Computed values

Calculations on KTaF6 (Fm-3m) with r²SCAN0 yield a calculated band gap E_g of 10.2 eV.
With r²SCAN+U, we obtain for MgMnO2 (C2/m, no. 12) a calculated band gap E_g of 2.7 eV.
With GW (G₀W₀@r²SCAN), we obtain for CdSc2S4 (Fd-3m) a calculated band gap E_g of 2.5 eV. In experiments on CdSc2S4 (Fd-3m), the optical gap is 2.3 eV (spinel, optical absorption).
Calculations on NaCuZnS2 (P21/m) with HSEsol yield a calculated band gap E_g of 1.8 eV.
With HSE06, we obtain for La2IBr2 (C2/m) a calculated band gap E_g of 0.7 eV.
With HSE06, we obtain for KMg4BiAs2 (R-3m, no. 166) a calculated band gap E_g of 1.5 eV.
Calculations on K2PdCl4 (P4/mmm) with HSE06+D3 yield a calculated band gap E_g of 3.1 eV. Experimentally, K2PdCl4 (P4/mmm) has an optical gap of 1.83 eV (single crystal, 8 K, optical absorption).
Calculations on Ba2HfZrTe6 (Pmc21, no. 26) with HSE06 yield a calculated band gap E_g of 0.3 eV.
With r²SCAN+U, we obtain for FeVWO7 (R3, no. 146) a calculated band gap E_g of 2.5 eV.
Calculations on CsMgSb (P4/nmm) with r²SCANh yield a calculated band gap E_g of 1.6 eV.
With PBE, we obtain for Nb4ReOs3 (Im-3m, no. 229) a calculated band gap E_g of 0.0 eV.
Calculations on Rb2PaTaSe6 (P63mc) with r²SCAN+rVV10 yield a calculated band gap E_g of 0.1 eV.